DFT results

When unstrained WSe2 (P63/mmc) is measured, the volume is 20.15 Å³/atom (diffraction). With r2SCAN+rVV10, we obtain for 2H-tungsten(IV) selenide (biaxially strained by +4.5% in the (0001) plane) an average volume per atom of 22.1 Å^3/atom.

Calculations on orthorhombic barium gold tin sulfide (BaAu2SnS4) [I222, orthorhombic] with DFT (r2SCAN) yield a lowest zone-center optical phonon frequency (negative if imaginary) of 39.53 cm⁻¹.

Calculations on BaCaOS [P63mc] with DFT (r2SCAN) yield a ρ of 3.606 g cm⁻³, an average nearest-neighbour interatomic distance of 2.409 Å, a lattice constant a of 4.296 Å, a length of lattice vector c of 12.99 Å and a mean radius of the first coordination shell around the calcium site of 2.137 Å.

Calculations on monoclinic francium gallium sulfide (FrGaS2) [C2/c, monoclinic] with DFT (PBEsol) yield a formation enthalpy of -1.05 eV per atom.

Calculations on MgGa4P4S [R3m] with hybrid DFT (HSE06) yield a calculated energy gap of 2.10 eV.

With DFT (LDA), we obtain for orthorhombic Ti4CN3 [Pmmm, orthorhombic] (at the lattice parameters of Hf4CN3) a D(E) averaged from about 0.2 eV below to about 0.2 eV above EF of 0.498 states/eV per atom.

Calculations on orthorhombic manganese tin sulfide (Mn2SnS4) [Cmmm, orthorhombic] (applied [010]–[100] shear of +1.5%) with hybrid DFT (HSE06) yield a magnetic moment of 0.00 μB per atom.

With HSE12s, we obtain for NaHgSbSe4 [I-4] a calculated direct band gap of 2.202 eV, a VRH shear modulus G of 4.66 GPa, a polycrystalline Young's modulus (Hill) of 12.70 GPa, an elastic stiffness coefficient c11 of 21.57 GPa, an elastic stiffness coefficient c12 of 10.21 GPa and an elastic stiffness coefficient c13 of 13.71 GPa.

Calculations on trigonal Fe2Si (diiron silicide) [P-3m1, trigonal] (+1% (0001) biaxial strain, out-of-plane dimension fixed) with WC yield a D(E) averaged from about 0.2 eV below to about 0.2 eV above EF of 0.575 states/eV per atom, a spin polarization near EF of 54.76 % and a largest on-site spin moment of 2.533 μB.

Calculations on trigonal Zn4Be4S7Se [P3m1, trigonal] with DFT (r2SCAN) yield an average electron effective mass of 0.41 mₑ.

Calculations on trigonal GeScSbSe [P3m1, trigonal] with r2SCAN+D3(BJ) yield a formation enthalpy of -0.68 eV per atom.

With DFT (PBEsol), we obtain for tetragonal PdAu3 intermetallic [I4/mmm, tetragonal] an intrinsic resistivity at 300 K of 2.1 μΩ-cm.